Computed values

PBEsol run on WAg (Cmmm) finished: density of states within about 0.2 eV of the Fermi energy = 0.664 states/eV per atom, mean magnitude of the group velocity on the Fermi surface = 5.820 10⁵ m/s
HSE06@PBE run on Y2GeSiO7 (Cm), +1.5% uniaxial deformation along [001] finished: calculated Eg (direct) = 6.167 eV
LDA run on GeBi2Te4, freestanding sheet, biaxial in-plane strain ε = +6% finished: energy difference ΔE with respect to the unstrained lattice = 50.33 meV/atom, avg. in-plane σ2D (tension > 0) = 5.205 N/m
LDA run on MgP2TiTe6 (C2) (remark: not the ground state) finished: magnetization M = 0.01 μB per atom
LAK run on CsPt2Se3 (R-3m), on the lattice of CsPt2S3 finished: electron effective mass m* = 0.37 m_0
PBE run on Ag7In3 (P3m1), +0.8% uniaxial deformation along [0001] (remark: doubtful: the k-mesh, or the interpolation on it, may be too coarse) finished: volume = 20.4 A^3/atom
PET-OMat-S (machine-learned potential) run on CsCl-type cesium auride finished: volume = 41.8 A^3/atom; vs experiment: volume = 38.71 Å³/atom (diffraction)
r2SCAN+D3(BJ) run on InB2Sb3 (P-6m2) finished: density of states within about 0.4 eV of the Fermi energy = 0.313 states/eV per atom
LDA (VWN) run on Cu2InGaO4 (P-3m1) finished: calculated energy gap = 0.49 eV
PBE+U run on LiAgFe2O4 (Imma) finished: unit cell dimension a = 6.165 angstrom, unit-cell parameter b = 6.349 angstrom, c lattice constant = 8.885 angstrom
SCAN run on TiTaVSi6 (P2), -1% biaxial strain in the (001) plane finished: volume = 13.4 A^3/atom
PBEsol run on InBP2 (P-4m2), biaxial ε∥ = +1.5%, (001) plane finished: volume = 17.9 A^3/atom